PW91 run on 4H-Ge (space group P63/mmc), -1% biaxial strain in the (0001) plane finished: volume = 23.7 Å³/atom [experiment: unstrained Ge (Fd-3m): volume 22.64 Å³/atom (298 K, diffraction)]
DFT-PBE run on ordered GaSe0.5S0.5 (space group Pmn2_1) finished: volume = 25.4 Å³/atom
r²SCAN+rVV10 run on Na1 O2 V1 (space group C2/m) finished: volume = 10.2 Å³/atom
PET-OMat-S (machine-learned potential) run on Na3AuCl4 (space group I4/mmm) finished: volume = 22.7 Å³/atom
DFT-PBE run on hcp Hf, -0.75% biaxial strain in the (10-10) plane finished: volume = 22.4 Å³/atom [experiment: unstrained Hf (P63/mmc): volume 22.35 Å³/atom (diffraction)]
MACE-MPA-0 (machine-learned potential) run on Hf2 N5 Nb2 Zr1 (space group R-3m), +1% biaxial strain in the (0001) plane finished: volume = 11.6 Å³/atom
SevenNet-0 (machine-learned potential) run on Ge2 Si1 (space group Imm2), at 4 GPa finished: volume = 21.2 Å³/atom
PET-OMat-S (machine-learned potential) run on Ag1 Al1 Li2 N2 (space group Pmn2_1), at 3 GPa finished: volume = 10.4 Å³/atom
MACE-MPA-0 (machine-learned potential) run on Cd1 Co1 O4 Pt2 (space group P2/m) finished: volume = 12.4 Å³/atom
MACE-MPA-0 (machine-learned potential) run on SnGe3 (space group P63mc), +0.5% biaxial strain in the (0001) plane finished: volume = 26.5 Å³/atom
PBE+D3(BJ) run on Br2 Fe2 O5 Sr3 (space group I4/mmm) finished: volume = 16.4 Å³/atom [experiment: volume 16.56 Å³/atom (diffraction)]
DFT-PBEsol run on Mn1 Si2 Ti1 (space group Pmn2_1) finished: volume = 12.9 Å³/atom